| formula | space group | system | method | remark | result | observed |
|---|---|---|---|---|---|---|
| Y₂ScGaO₆ | R-3, rhombohedral | in the Y₂ScAlO₆ lattice | PBEsol | - | E_onset (α = 10 μm⁻¹) 5.293 eV; reflectance R at λ = 589 nm 14.60 %; RI at 589 nm 2.237; Im(ñ) at 589 nm 0.000; RI at 193 nm 3.060; Im(ñ) at 193 nm 1.053 | - |
| K₂Cd₂STeSe | Cm, monoclinic | - | r²SCAN | - | computed lowest direct band-gap energy E_dir 1.825 eV | - |
| CrRuFeAl | F-43m, cubic | - | r²SCAN | - | reflectance R at λ = 589 nm 61.88 %; RI at 589 nm 4.080; RI at 193 nm 1.315 | - |
| ZrNi₃Si₂ | C2/m, monoclinic | - | r2SCAN-L | doubtful: it includes the strain energy of another functional's geometry | E_form -0.70 eV/atom | - |
| MgTaOs₂ | P4/mmm, tetragonal | - | HSE06 | - | cell volume per atom 15.3 Å^3/atom | - |
| plutonium (Pu) | Fm-3m, cubic | - | HSE06 | not the ground state | net magnetic moment μ 5.62 μ_B/atom | - |
| IrAl₈ | I4/mmm, tetragonal | - | PET-OMat-S (machine-learned potential) | - | cell volume per atom 15.6 Å^3/atom | - |
| NbVNi4 | Pmmn | - | r²SCAN | - | cell volume per atom 12.0 Å^3/atom | - |
| alpha-AgGaO2 | R-3m | +0.75% biaxial strain in the (0001) plane | HSE06 | - | cell volume per atom 12.2 Å^3/atom | unstrained AgGaO2 (Pna21): volume = 13.59 Å³/atom (293 K, diffraction) |
| cesium hexafluorosilicate (Cs₂SiF₆) | Fm-3m, cubic | - | PBEsol | without LO-TO splitting | maximum zone-center phonon frequency (no LO-TO splitting) 710 cm-1 | highest zone-centre phonon = 723 cm⁻¹ (powder, infrared absorption in Nujol mull) |
| Mg₆MnAs₂ | P-62m, hexagonal | under uniaxial strain of +0.75% in the [0001] direction | TPSS | - | cell volume per atom 20.2 Å^3/atom | - |
| MoTeSe | Pmn2₁, orthorhombic | - | PET-OMat-S (machine-learned potential) | without LO-TO splitting | maximum zone-center phonon frequency (no LO-TO splitting) 232 cm-1 | - |
| Cu2SiSeS2 | Cc | - | PBEsol | without LO-TO splitting | maximum zone-center phonon frequency (no LO-TO splitting) 506 cm-1 | - |
| CoBi2CrO6 | P-1 | - | PBE+U | - | net magnetic moment μ 0.40 μ_B/atom | - |
| Pd₂PtNi₉ | P4/mmm, tetragonal | in the Fe₂PtNi₉ lattice | v2-sregTM | - | net magnetic moment μ 0.62 μ_B/atom | - |
| BeCd₃S₂Te₂ | R3m, rhombohedral | - | PBEsol | - | bulk modulus K 53 GPa | - |
| WHfTe₄ | Cm, monoclinic | - | r2SCAN+SOC | - | computed energy band gap 0.00 eV | - |
| MnNiSn | P6₃/mmc, hexagonal | - | MACE-MPA-0 (machine-learned potential) | - | polycrystalline shear modulus in the Voigt-Reuss-Hill approximation 32.67 GPa; Hill-averaged Young's modulus 89.11 GPa; elastic modulus C11 178.2 GPa; elastic modulus C12 138.5 GPa; elastic modulus C13 48.07 GPa; elastic modulus C33 173.2 GPa | - |
| Li₂NbVS₄ | P-6m2, hexagonal | in the Li₂NbVSe₄ lattice | r²SCAN | - | elastic modulus C44 22.28 GPa; Poisson's ratio from the Hill-averaged bulk and shear moduli 0.167; speed of sound (longitudinal, polycrystalline) 5.218 km/s; transverse acoustic velocity v_T in polycrystalline form 3.298 km/s; elastic Debye temperature θ_D 414.7 K | - |
| MoOs₃ | Pmmn, orthorhombic | +1.5% (100) biaxial strain | r²SCAN | - | longest Mo bond length in the first coordination shell 2.819 Å; perpendicular strain ε_⊥ along the (100) normal -0.952 % | - |
| MgV2O4 | Cmcm | - | optPBE-vdW | not the ground state; doubtful: it includes the strain energy of another functional's geometry | E_form -2.56 eV/atom | - |
| Cu₂SiSe₃ | Cc, monoclinic | +4.5% biaxial strain parallel to (100), zero out-of-plane strain | LC-ωPBE | - | E_onset (α = 10 μm⁻¹) 5.966 eV; reflectance R at λ = 589 nm 15.34 %; RI at 589 nm 2.288; Im(ñ) at 589 nm 0.000; RI at 193 nm 3.263; Im(ñ) at 193 nm 0.896 | - |
| Sc₂Nb₂O₇ | Fd-3m, cubic | - | MACE-MPA-0 (machine-learned potential) | - | bulk modulus K 192 GPa | - |
| Y3LuSc2O9 | P3m1 | - | r²SCAN | - | E_form -3.80 eV/atom | - |